Crystal  Space group  Case  Theory  Remark  Result  experiment
antiperovskite HgMn₃N  Pm3̄m, #221  -  LDA (VWN)  not the ground state  magnetic moment per atom 1.84 Bohr magnetons per atom  -
AgCuTl2Te4  I-4  -  PET-MAD-S 1.6 (machine-learned potential)  -  bulk modulus B 43 GPa  -
ordered Ba₀.₅Sr₀.₅PbO₂  P4/mmm, #123  -  r²SCAN  -  calculated band gap 0.61 eV  -
CoPt3O6  Cmmm  -  PBEsol  not the ground state  magnetic moment per atom 0.30 Bohr magnetons per atom  -
NbMnRu2  P4/mmm  -  MACE-MPA-0 (machine-learned potential)  -  lowest Γ-point phonon frequency excluding acoustic modes (imaginary reported as negative) 120.5 1/cm  -
NbNiSn  F4̄3m, #216  -  PBEsol  -  lowest Γ-point phonon frequency excluding acoustic modes (imaginary reported as negative) 194.1 1/cm; λ 0.692; electron MFP at 300 K 1.717 nm  -
CdCu₂Se₂SiTe₂  C2, #5  -  HSE06  -  E_f -0.41 eV atom⁻¹  -
InPd₂Ti  P4/mmm, #123  -  HSE06  -  DOS near EF (about ±0.2 eV) 0.310 states/eV per atom; average vF 5.451 10⁵ m/s  -
Be₂MgSb₂  P3̄m1, #164  -  PET-OMat-S (machine-learned potential)  -  lowest Γ-point phonon frequency excluding acoustic modes (imaginary reported as negative) 40.42 1/cm  -
Al₃NiTi₂  R3̄m, #166  same cell size and shape as Ti₂PdAl₃  PBEsol  -  DOS near EF (about ±0.2 eV) 1.130 states/eV per atom  -
AgAl₂AuO₄  P6̄m2, #187  5 GPa  r²SCAN  -  lowest Γ-point phonon frequency excluding acoustic modes (imaginary reported as negative) 54.16 1/cm; lattice thermal conductivity (κxx + κyy + κzz)/3 at 300 K 46.78 W/mK; lattice thermal conductivity perpendicular to the c axis at 300 K 53.80 W/mK; c-axis component of the lattice thermal conductivity tensor at 300 K 32.73 W/mK; average lattice thermal conductivity of the isotopically pure crystal at 300 K 47.11 W/mK  -
Cu₂Se₂SiTe₂Zn  Fmm2, #42  -  HSE06  -  highest Gamma-point phonon wavenumber of the calculated cell 389.5 1/cm  -
CdSnSb2  I-42d  -2.4% biaxial strain in the (100) plane  r²SCAN  -  c lattice constant 12.66 Å; crystallographic density Dx 5.761 g cm⁻³; average nearest-neighbor distance ⟨dNN⟩ 2.810 Å; minimum first-shell distance around Cd 2.809 Å; maximum first-shell Cd–neighbour separation r_max 2.809 Å; relative change in the (100) interplanar spacing 2.648 %  -
CaNPt  P4/mmm, #123  -  PBEsol  -  bulk modulus B 115 GPa  -
LaNaOTe  P4/nmm  on the lattice of LaNaOSe  r²SCAN  -  lowest Γ-point phonon frequency excluding acoustic modes (imaginary reported as negative) 80.33 1/cm; one-third of the trace of the high-frequency dielectric tensor 5.685; long-wavelength index of refraction (isotropic average) 2.384; refractive index difference ne − no -0.122  -
ordered Na₀.₂₅Li₀.₇₅HSe  C2, #5  -  PBEsol  -  average volume per atom 18.9 Å^3/atom  -
Ca₂N₂Ru  I4/mmm, #139  -  SCAN  doubtful  DOS near EF (about ±0.2 eV) 0.405 states/eV per atom  -
PdPt₃Te₄  C2/m, #12  -  PET-MAD-S 1.6 (machine-learned potential)  -  average volume per atom 21.9 Å^3/atom  -
Cu₂Pd  C2/m, #12  8 GPa  LDA  -  average volume per atom 11.6 Å^3/atom  -
CdO₂Rb₂  I4/mmm, #139  -  PBEsol+D3  -  lowest Γ-point phonon frequency excluding acoustic modes (imaginary reported as negative) 50.22 1/cm  -
ZnTa3B8  P6/mmm  -  PBEsol  without LO-TO splitting  highest optical phonon frequency at Γ 854 1/cm  -
HfN₂W  P6̄m2, #187  -  PBEsol  -  E_f -0.89 eV atom⁻¹  -
Ge₂Ir₃Pd₃Si  P6̄, #174  -  PBEsol  -  lowest Γ-point phonon frequency excluding acoustic modes (imaginary reported as negative) 30.92 1/cm  -
ordered ZnSe₀.₈Te₀.₂  Imm2, #44  -  TASK  -  effective mass of electrons 0.16 m_e  -
LaLuNb₂O₈  Cm, #8  -  PBEsol  -  highest Gamma-point phonon wavenumber of the calculated cell 848.9 1/cm; enthalpy of mixing ΔH_mix from the Cmc21 end members LaNbO₄ and LuNbO₄ 9.898 meV atom⁻¹  -
alpha-PbO2-type SnO2  Pbcn  -  LDA  -  calculated band gap 1.42 eV  SnO2 (Pbcn): band gap 3.74 eV (film, optical transmission)
Al₆CuZn₂  P6̄2m, #189  -  HISS  -  average volume per atom 15.4 Å^3/atom  -
Li2O  Fm-3m  +0.8% uniaxial strain along [110]  LDA  -  elastic strain energy 0.171 meV atom⁻¹; uniaxial stress (+ tensile, − compressive) 1.397 GPa  -
Cu₃InY₂  P4mm, #99  same cell size and shape as Y₂AgCu₃  mBEEF  -  DOS near EF (about ±0.2 eV) 0.451 states/eV per atom  -
Bi₂O₆SnSr  R3, #146  -  PBEsol  -  E_f -1.73 eV atom⁻¹  -
Cu₃Si  P4/mmm, #123  -  HSE06  -  average volume per atom 12.0 Å^3/atom  -
Au₇Ni  Fm3̄m, #225  -  HSE06  -  calculated band gap 0.00 eV  -